| compound | symmetry | system | expt. | method | remark | result |
|---|---|---|---|---|---|---|
| Zn3CTe | P3m1 | - | - | MACE-MPA-0 (machine-learned potential) | - | softest optical mode frequency at q = 0 (negative if unstable) 25.94 1/cm |
| HfTiV2O8 | C222 | -0.5% biaxial strain in the (010) plane | - | CHGNet 0.3.0 (machine-learned potential) | - | strain energy 0.436 meV per atom; average of the two in-plane principal stresses (tension taken as positive) -1.132 GPa |
| Ir4ZnMgO8 | F-43m | - | - | DFT-PBEsol | doubtful | directional harmonic mean hole mass ⟨1/mh*⟩⁻¹ 3.579 m_0 |
| Bi4Mn2CaSr | P4mm | +1.2% strain applied along the [100] axis | - | DFT-PBE | not the ground state; doubtful | density of states N(E) averaged over approximately EF ± 0.2 eV 0.687 states/eV per atom |
| LiGd2RuO6 | P21/c | - | - | PBE+U | - | a-axis length 5.372 Å; b lattice parameter 5.773 Å; cell parameter along the c axis 9.291 Å; angle β between the conventional lattice vectors a and c 124.7 degrees |
| Mo2TiZrSi4 | Pmm2 | -2% strain applied along the [001] axis | - | LAK | - | density of states N(E) averaged over approximately EF ± 0.2 eV 0.485 states/eV per atom |
| GeSiSb2O | Cc | -2% strain applied along the [001] axis | - | DFT-PBEsol | - | calculated energy gap 0.00 eV |
| CaSrAsI | Pmm2 | (001) biaxial strain, ε∥ = +1%, ε⊥ = 0 | - | LAK | - | directional harmonic mean hole mass ⟨1/mh*⟩⁻¹ 0.932 m_0 |
| NbSrO3 | Cmcm | - | - | DFT-PBEsol | - | crystal density 6.046 g/cm^3; mean nearest-neighbour (NN) spacing 2.145 Å; a-axis length 3.087 Å; b lattice parameter 10.66 Å; cell parameter along the c axis 7.632 Å; smallest separation between any niobium atom and another atom 1.993 Å |
| ZnSiP2 | P4/mmm | - | - | MACE-MPA-0 (machine-learned potential) | - | volume 15.4 A^3/atom |
| Ni2PtFe | Pmm2 | (001) in-plane biaxial strain of -3% | - | DFT-PBE | doubtful | strain energy 21.34 meV per atom |
| MnP-type IrSi | Pnma | - | formation enthalpy -127.6 kJ/mol, or -0.6612 eV/atom (powder, high-temperature mixing calorimetry) | DFT (LDA) | - | formation energy -0.74 eV atom⁻¹ |
| MoWS2Se2 | P3m1 | (0001) in-plane biaxial strain of +1% | - | r²SCAN+rVV10 | - | strain energy 3.115 meV per atom; average of the two in-plane principal stresses (tension taken as positive) 2.547 GPa |
| Ga | Cmce | - | - | LAK | - | density of states N(E) averaged over approximately EF ± 0.2 eV 0.182 states/eV per atom; average Fermi velocity 8.420 10⁵ m/s |
| Pb2TeS | P4/mmm | - | - | DFT-HSE06 | - | calculated energy gap 0.54 eV |
| InBiSb4Te9 | - | free-standing 2D crystal, isotropic in-plane strain of -0.8% | - | HSE06@PBE | doubtful | ionization potential 5.07 eV |
| PbHgSTe | R3m | - | - | DFT-PBEsol | - | volume 31.1 A^3/atom |
| monoclinic TaBiBa2O6 | - | (100) biaxial strain, ε∥ = -1.5%, ε⊥ = 0 | TaBiBa2O6 (R-3): band gap 3.2 eV (film, 40 nm, optical absorption) | HSE06@PBE | doubtful: the step to a band edge, which was taken from another method's bands, may not hold here | calculated minimum direct band gap 3.569 eV |
| PbHfBa2O6 | P4/mmm | +1.2% strain applied along the [001] axis | - | DFT-r2SCAN | - | a-axis length 4.221 Å; cell parameter along the c axis 8.546 Å; crystal density 8.248 g/cm^3; mean nearest-neighbour (NN) spacing 2.275 Å; d_min(O–first shell) 2.077 Å; d_max from O to its first coordination shell 2.196 Å |
| CrSBr | - | free-standing 2D crystal, uniaxially strained in-plane by -2.4%, normal to a shortest lattice vector | - | WC | - | maximum site-projected spin moment 3.229 μB |
| SnGeBi4Te8 | - | free-standing 2D crystal, +2% uniaxial strain along the shortest lattice vector | - | DFT-PBEsol | - | in-plane lateral strain -0.488 % |
| purple gold (AuAl2) | - | - | - | EAM (force field) | - | softest optical mode frequency at q = 0 (negative if unstable) 166.5 1/cm |
| BAl3N2P2 | Pm | - | - | DFT-PBE | - | softest optical mode frequency at q = 0 (negative if unstable) 147.6 1/cm |
| GaInLa | P-6m2 | (10-10) in-plane biaxial strain of -1.5% | - | DFT-PBEsol | - | volume 25.2 A^3/atom |
| cubic ZnTe | - | (001) in-plane biaxial strain of +1.2% | unstrained ZnTe (cubic, F-43m): band gap 2.26 eV (300 K) | DFT-PBE | - | calculated energy gap 0.96 eV |
| SiO2 | Ima2 | +0.5% biaxial strain in the (001) plane | - | PBE+D3 | doubtful | directional harmonic mean hole mass ⟨1/mh*⟩⁻¹ 3.760 m_0 |
| HgLiAs3O6 | R3 | - | - | MACE-MPA-0 (machine-learned potential) | - | arithmetic mean of the Voigt and Reuss shear moduli 8.36 GPa; aggregate Young's modulus Y (VRH) 22.41 GPa; second-order elastic constant C11 40.24 GPa; second-order elastic constant C12 24.98 GPa; second-order elastic constant C13 6.68 GPa; second-order elastic constant C33 52.22 GPa |
| HfTiSi2 | P21/m | +2% uniaxial strain along [010], other dimensions held | - | BLYP | - | density of states N(E) averaged over approximately EF ± 0.2 eV 0.263 states/eV per atom |
| HfTe2 | P-3m1 | - | - | DFT (LDA) | - | density of states N(E) averaged over approximately EF ± 0.2 eV 0.305 states/eV per atom; average Fermi velocity 5.202 10⁵ m/s |
| t-HfO2 | - | - | - | LAK | doubtful: it includes the strain energy of another functional's geometry | energy difference ΔE with respect to the P21/c phase 53.68 meV per atom |
| SnMg2SiO6 | R3 | (0001) in-plane biaxial strain of -1.5% | - | DFT-PBE | - | average electron effective mass 0.38 m_0 |
| MgZnO2 | Pmc21 | -1.6% uniaxial strain along [100] | - | DFT-r2SCAN | - | strain energy 1.350 meV per atom; uniaxial stress σ (positive in tension) -2.188 GPa |